orthorhombic Pd2SrAs2P2 (space group Immm, #71)
functional: PBEsol
remark: doubtful: the cell and its end members may not have kept one structure
ΔH_mix relative to SrPd2P4 (I4/mmm) and SrPd2As4 (I4/mmm): 27.93 meV atom⁻¹

Pd4Ni5 (space group I4/mmm)
functional: HSE06
average volume per atom: 13.3 Å³ per atom

monoclinic Sb2AsS2 (space group C2/m, #12), substitutional Co impurity at the As site, 1 in 6
functional: r²SCAN+rVV10
lattice parameter a: 10.89 Å
cell length b: 3.970 Å
unit-cell edge length c: 12.32 Å
⟨dNN⟩ (dopant site, 3-fold coordination): 2.355 Å
ΔV_atom/V_atom: -2.619 %

orthorhombic MnTiSb (space group Pnma, #62), (010)-oriented surface, 7.6 Å film
functional: r²SCAN+rVV10
remark: doubtful
electronic DOS in a window of about ±0.2 eV centered on the Fermi energy: 0.425 states/eV per atom
spin polarization near EF: -97.22 %
largest on-site spin moment: 3.947 μB

monoclinic Hf2Se3 (space group C2/c, #15), (010)-oriented surface, 11.1 Å film
functional: PBEsol
workfunction: 4.14 eV

orthorhombic ordered Sn0.375Ge0.375Si0.25 (space group Pmm2, #25), substitutional As impurity at the Si site (next to 2 Ge and 2 Sn), 1 in 8
functional: HSE06
remark: doubtful
substitutional energy: 0.20 eV

ZrTi3Nb3 (space group P21/m), (100) surface, 13.3 Å film
functional: HSE06
calculated Eg: 0.00 eV

monoclinic In5P3S3 (space group Pm, #6), substitutional Pb impurity at the In site (next to 1 P and 3 S), 1 in 15
functional: r2SCAN
total magnetic moment per cell: 0.991 μB
largest on-site spin moment: 0.193 μB

orthorhombic Rh2S3 (rhodium sesquisulfide) (space group Pbcn, #60), (010)-oriented surface, 11.9 Å film
functional: HISS
calculated Eg: 0.95 eV
lab value: bulk Rh2S3 (Pbcn): band gap = 0.8 eV (300 K, thermal activation)

tetragonal CuPt5Mg4 (space group P4/mmm, #123)
functional: PBEsol
ΔEf: -0.68 eV/atom

monoclinic AlPd2S3 (space group Cm, #8)
functional: PET-MAD-S 1.6 (machine-learned potential)
Voigt–Reuss–Hill shear modulus: 29.45 GPa
VRH-averaged elastic modulus E: 78.76 GPa
highest zone-center phonon frequency of the computed cell: 467.0 cm^-1
νH: 0.337
longitudinal acoustic velocity (polycrystalline average): 4.956 km s⁻¹
transverse wave speed cT in a polycrystalline solid: 2.457 km s⁻¹

orthorhombic ordered MgS0.25Te0.75 (space group Pmm2, #25), neutral Te on the S site, 32-atom cell, from the pure elements
functional: r2SCAN
energy of formation: 1.05 eV